orthorhombic CuGaSTe (space group I2₁2₁2₁) by r2SCAN meta-GGA -> theoretical smallest direct gap 0.682 eV
Li2TlGaTe4 (space group I-4), +2% uniaxial strain along [001], other dimensions held by GGA-PBEsol (remark: without LO-TO splitting) -> highest zone-center phonon frequency 331 cm⁻¹
orthorhombic In₂GaBBi₂Sb₂ (space group Pmm2) by PET-OMAD-S (machine-learned potential) -> bulk modulus 46 GPa
CuPt7Ge2 (space group Cm) by SevenNet-0 (machine-learned potential) -> lowest optical phonon at the zone centre (negative if imaginary) 32.68 cm⁻¹
hexagonal LiSrSb (space group P-6m2) by r2SCAN meta-GGA -> hole mass (harmonic mean over directions) 0.414 m_e
cubic HfPtSi (space group F-43m), under 5 GPa pressure by r2SCAN meta-GGA -> theoretical band gap 1.53 eV
rhombohedral CsNaLiSb (space group R3m) by DFT-LDA -> formation energy -0.50 eV per atom
tetragonal LaV₂Si₂C (space group P4/mmm) by r2SCAN meta-GGA -> elastic constant C33 259.5 GPa, elastic constant C44 113.5 GPa, Poisson's ratio (Hill average) 0.206, longitudinal speed of sound in a polycrystal 7.421 km/s, transverse speed of sound in a polycrystal 4.518 km/s, elastic Debye temperature 596.6 K
trigonal YAu₂AgGa₂ (space group P-3m1) by GGA-PBEsol -> resistivity at 300 K 30.1 μΩ cm
Cu2SiSe3 (space group Cmc21) by GGA-PBEsol -> mean electron effective mass 0.08 electron masses
MoN2F4 (space group P-1), +1.6% uniaxial strain along [100], other dimensions held by rMS-RPBEl -> largest spin moment on one atom 1.745 μB
cubic zirconium monogermanide (space group Fm-3m) by GGA-PBEsol -> resistivity at 300 K 31.2 μΩ cm [experiment: ZrGe (Pnma): resistivity 61.8 μΩ cm (298 K)]
Sr2Ca2Zn2P2BiSb (space group Cm) by HSE06 hybrid DFT -> lowest optical phonon at the zone centre (negative if imaginary) 41.80 cm⁻¹
orthorhombic aluminum (space group Cmcm) by rVV10 -> volume 17.7 Å³ per atom [experiment: Al (Fm-3m): volume 16.60 Å³/atom (diffraction)]
orthorhombic ordered BaHf₀.₅Ti₀.₅RhAs₂ (space group C222), constrained to the Ba₂HfTiRh₂P₄ lattice by DFT-LDA -> density of states within about 0.2 eV of the Fermi level 0.409 states/eV per atom
Ti3Co2Ag3 (space group P-62m) by GGA-PBEsol (remark: without LO-TO splitting) -> highest zone-center phonon frequency 256 cm⁻¹